Simulation summary

Cs₂LiVS₄ in #70, +2.4% axial strain in the [010] direction
functional: DFT-LDA
hole effective mass mh* harmonically averaged over directions: 1.918 mₑ
energy relative to the unstrained structure: 0.887 meV per atom
uniaxial stress (tension positive): 0.435 GPa

BN in P-6m2, +2.25% shear strain between [1-100] and [0001]
functional: GFN1-xTB (tight binding)
remark: doubtful: differences from other cells or methods may come from unequal k-meshes, smearings or other settings; without LO-TO splitting
highest Γ-point phonon frequency: 1255 cm⁻¹
measured: unstrained BN (hexagonal, AA' stacking, P63/mmc): highest zone-centre phonon 1366 cm⁻¹ (Raman spectroscopy)

Ca2MgPbGe2 in P-4m2, -1.2% biaxial strain in the (110) plane
functional: MACE-MPA-0 (machine-learned potential)
volume per atom: 27.7 Å³ per atom

ordered CuIn₀.₅Ga₀.₅O₂ in #164
functional: DFT (r2SCAN)
lowest q = 0 optical phonon frequency ν_opt (minus sign if imaginary): 44.24 cm⁻¹

B3 HfN
functional: optB88-vdW
remark: without LO-TO splitting
highest Γ-point phonon frequency: 495 cm⁻¹

SnSi₂ in #225
functional: PET-OMAD-S (machine-learned potential)
volume per atom: 22.4 Å³ per atom

SrSiSb in #146
functional: PET-OMAD-S (machine-learned potential)
formation enthalpy: -0.38 eV/atom

InLi7O4 in C2/m
functional: SevenNet-0 (machine-learned potential)
arithmetic mean of the Voigt and Reuss shear moduli: 9.65 GPa
E_VRH: 26.83 GPa
Poisson's ratio from the Hill-averaged bulk and shear moduli: 0.390
longitudinal sound velocity vl (polycrystalline): 4.686 km s⁻¹
aggregate shear-wave velocity VS: 1.993 km s⁻¹
Debye characteristic temperature from elastic data: 285.6 K

Pb₂SbBr in #156
functional: hybrid DFT (HSE06)
calculated bandgap energy: 0.60 eV

Sc2Ge2Se5 in P-3m1
functional: DFT (PBE)
hole effective mass mh* harmonically averaged over directions: 0.600 mₑ

ZrPdSe₄ in #10, -2.4% axial strain in the [001] direction
functional: rev-vdW-DF2
near-Fermi-level density of states (DOS, window half-width ≈ 0.2 eV): 0.327 states/eV per atom
energy relative to the unstrained structure: 2.338 meV per atom
uniaxial stress (tension positive): -1.233 GPa

YGa₃N₄ in #6
functional: RPBE
volume per atom: 13.8 Å³ per atom

Y2Sc2GaN5 in Cm
functional: DFT (PBEsol)
electron band mass: 0.31 mₑ

SnSi6Ge7 in R3m, +2% uniaxial strain along [0001], other dimensions held
functional: GFN1-xTB (tight binding)
energy relative to the unstrained structure: 3.874 meV per atom
uniaxial stress (tension positive): 2.547 GPa

SnPbSSe in Pm, -1.5% uniaxial strain along [010]
functional: GW (G₀W₀@PBEsol)
calculated bandgap energy: 0.68 eV

rock-salt SnP in Fm-3m, -1.5% uniaxial strain along [001]
functional: DFT (PBEsol)
near-Fermi-level density of states (DOS, window half-width ≈ 0.2 eV): 0.316 states/eV per atom
energy relative to the unstrained structure: 2.423 meV per atom
uniaxial stress (tension positive): -2.662 GPa

Pb₂OFCl in #67, +1.6% equibiaxial strain in (001)
functional: MACE-MPA-0 (machine-learned potential)
energy relative to the unstrained structure: 2.127 meV per atom
average in-plane stress (tensile positive): 0.923 GPa

NbW2Mo in C2/m, C2/m order with 44% unlike pairs
functional: PET-OMAD-S (machine-learned potential)
total-energy difference E − E(ordered P2/m): -0.281 meV per atom

IrCo in #166, under uniaxial strain of +3.6% in the [112̄0] direction, other dimensions fixed
functional: DFT-LDA
remark: doubtful
energy relative to the unstrained structure: 27.89 meV per atom

orthorhombic perovskite LaScO₃, -2.4% equibiaxial strain in (001)
functional: DFT (PBE)
largest La–ligand distance in the first coordination shell: 2.875 angstrom
strain perpendicular to the (001) plane: 1.899 %

ordered Cd₀.₅Hg₀.₅ClBr in #11, P21/m atomic arrangement with 67% mixed pairs
functional: PBE+D3(BJ)
density: 5.425 g/cm³
mean NN distance: 2.711 angstrom
length of lattice vector a: 6.857 angstrom
b-axis lattice constant: 3.963 angstrom
c lattice constant: 12.41 angstrom
lattice angle β of the conventional cell: 99.41 degrees

Ba4CaSn5O15 in P4/mmm
functional: DFT (r2SCAN)
calculated bandgap energy: 1.62 eV

Hf4Zr2CS5 in Cm
functional: MACE-MPA-0 (machine-learned potential)
formation enthalpy: -1.33 eV/atom

BiCoO₂S in #25
functional: rev-vdW-DF2
remark: not the ground state
magnetic moment per atom: 0.47 μB per atom